Simulation summary

| Compound | Space group | System | Theory | Remark | Calculated bandgap energy [eV] | experiment |
|---|---|---|---|---|---|---|
| MgBiO₃(11-20) surface | No. 148 | 11.1 Å film | HSE06 hybrid DFT | - | 2.35 | - |
| BaPbF₆(11-20) surface | No. 148 | 7.4 Å film | mBEEF | - | 4.04 | - |
| IrPt₂B₂ | No. 12 | - | DFT (PBEsol) | - | 0.00 | - |
| AuAgIn(110) surface | No. 107 | 12.6 Å film | HSE06 hybrid DFT | - | 0.00 | - |
| BaCu₂P₄ | No. 70 | - | DFT-LDA | doubtful: the gap is so narrow that the bands may be crossed or inverted | 0.14 | - |
| Pt₂AuSn₄(10-11) surface | No. 166 | 11.3 Å film | HSE06 hybrid DFT | - | 0.00 | - |
| Be₂Zn₃Se₅(11-20) surface | No. 160 | 7.7 Å film | HSE06 hybrid DFT | - | 3.34 | - |
| CrTiCN(100) surface | No. 99 | 10.3 Å film | DFT (PBEsol) | - | 0.00 | - |
| Ti₆MoCu(100) surface | No. 139 | 8.6 Å film | HSE06 hybrid DFT | - | 0.00 | - |
| Ag₂GeSTe₂ | No. 36 | - | DFT-LDA | - | 0.00 | - |
| Fe₇Co | No. 187 | - | DFT (PBEsol) | - | 0.00 | - |
| ordered Cd₀.₂Zn₀.₈Te(010) surface | No. 8 | 4.3 Å film | sX-LDA | - | 2.78 | - |
| TiTa₄Mn₅(110) surface | No. 123 | 8.5 Å film | r2SCAN meta-GGA | doubtful | 0.00 | - |
| Cu₃Al(10-10) surface | No. 194 | 8.9 Å film | HSE12s | - | 0.00 | - |
| Na₃HCl₂ | No. 164 | - | HSEsol | - | 5.09 | - |
| Ta₂VCr | No. 123 | - | HSE06 hybrid DFT | - | 0.00 | - |
| BaMg | - | (101) film, about 12 Å thick, with La for the outermost Ba | HSEsol+SOC | - | 0.00 | - |
| Cd₂ZnSe₃(10-10) surface | No. 157 | 12.6 Å film | r2SCAN meta-GGA | - | 1.88 | bulk Cd2ZnSe3 (alloy, P63mc): band gap 1.99 eV (295 K, photoluminescence) |
| V₄Ni₂P₃ | - | thin film exposing the (010) face, about 10 Å thick ({10-10} on the underlying hexagonal axes), with Ta for the outermost V | HSE06 hybrid DFT | - | 0.00 | - |
| Cd₃ZnS₂Te₂(11-20) surface | No. 156 | 8.5 Å film | HSE06 hybrid DFT | - | 2.43 | - |
| Ni5Al | P-62m | (10-10) surface, 7.4 Å film | HSE06 hybrid DFT | - | 0.00 | - |
| La₆SbBi₅(010) surface | No. 12 | 20.8 Å film | HSE06 hybrid DFT | - | 0.00 | - |
| FePd₃Cu | No. 63 | - | r²SCAN+rVV10 | - | 0.00 | - |
| CoPt3Ni3 | Imm2 | - | PBEsol+DMFT | - | 0.00 | - |